Calculations on the (110) surface of CrMn2Ni [Fm-3m] (4.0 Å film) with PBEsol (remark: doubtful) yield a magnetization M of 1.1 μB per atom.

Calculations on a rock-salt CeSb(001) slab (film 15.7 angstroms in thickness) with PBEsol+SOC (remark: doubtful) yield a magnetization M of 0.4 μB per atom.

With HSE06, we obtain for tetragonal praseodymium ruthenium germanide PrRuGe [P4/nmm] a magnetization M of 0.9 μB per atom.

With GAM, we obtain for the (110) surface of Fe4IrAl5 [P4/mmm] (8.2 Å film) a magnetization M of 0.9 μB per atom.

With PBEsol, we obtain for a tetragonal intermetallic NbFe4Pt5(110) slab [P4/mmm] (film 7.7 angstroms in thickness) a magnetization M of 1.3 μB per atom.

Calculations on orthorhombic intermetallic MnAl2 [Fddd] with OFR2 yield a magnetization M of 0.3 μB per atom.

Calculations on tetragonal intermetallic CoPt [P4/nmm] with PBEsol yield a magnetization M of 1.1 μB per atom. In the lab, CoPt (P4/mmm) shows a saturation moment per atom of 1.2 μB (magnetization).

With MVS, we obtain for MnZn6Ga6 [C2/m] a magnetization M of 0.2 μB per atom.

Calculations on an orthorhombic intermetallic Fe2Pd6Cu(010) slab [Fmmm] (film 10.9 angstroms in thickness) with HSE06 yield a magnetization M of 1.0 μB per atom.

With vdW-DF-C09, we obtain for the (001) surface of CrCoP [Pnma] (13.1 Å film) a magnetization M of 0.5 μB per atom.

With LDA, we obtain for the (10-11) surface of NiCu [R-3m] (4.3 Å film) a magnetization M of 0.2 μB per atom.

Calculations on a (010) film of IrNiO4 (about 12 Å thick ({110} on the underlying tetragonal axes), with S for the outermost O) with r2SCAN yield a magnetization M of 0.2 μB per atom.

Calculations on a monoclinic cobalt titanium rhodium selenide CoTiRhSe4(010) slab [Cm] (film 8.7 angstroms in thickness) with PBEsol yield a magnetization M of 0.1 μB per atom.

With LDA, we obtain for a cubic chromium manganese silicide CrMn2Si(110) slab [Fm-3m] (film 3.9 angstroms in thickness) (remark: doubtful) a magnetization M of 0.5 μB per atom.

Calculations on the (010) surface of CoPt2Cu4 [Immm] (3.6 Å film) with PBEsol yield a magnetization M of 0.3 μB per atom.

Calculations on a tetragonal intermetallic TaMn4Al3(110) slab [P4/mmm] (film 4.2 angstroms in thickness) with r2SCAN+rVV10 yield a magnetization M of 1.6 μB per atom.

Calculations on a rhombohedral intermetallic Co2Al3(10-11) slab [R-3m] (film 7.1 angstroms in thickness) with r2SCAN+rVV10 yield a magnetization M of 0.5 μB per atom.

With HSE06, we obtain for the (100) surface of WFePt2 [I4/mmm] (7.5 Å film) a magnetization M of 0.6 μB per atom.

With LDA, we obtain for a (100) film of Fe2Pt2Ni5 (about 12 Å thick (on the ordered crystal's own axes), with Mn for the outermost Ni) a magnetization M of 1.6 μB per atom.

Calculations on a tetragonal CeTeCl(100) slab [P4/nmm] (film 4.4 angstroms in thickness) with PBEsol+SOC yield a magnetization M of 0.3 μB per atom.

Calculations on tetragonal intermetallic CoAgCu4 [P4mm] with HSE06 (remark: doubtful: the run may have ended in a false, metastable or unconverged electronic or spin state) yield a magnetization M of 0.4 μB per atom.

Calculations on a (001) slab of iron nickel germanide Fe5Ni6Ge (~10 Å thick, indexed on the ordered crystal's axes, outermost Fe replaced by Co) with r2SCAN yield a magnetization M of 1.3 μB per atom.

Calculations on tetragonal uranium nickel antimonide UNiSb2 [P4/nmm] with PBEsol+SOC (remark: doubtful) yield a magnetization M of 0.3 μB per atom.

With EV93, we obtain for a (101) slab of intermetallic Pt3Ga (thickness ≈ 9 Å, Ni substituted for the outermost Pt) a magnetization M of 0.2 μB per atom.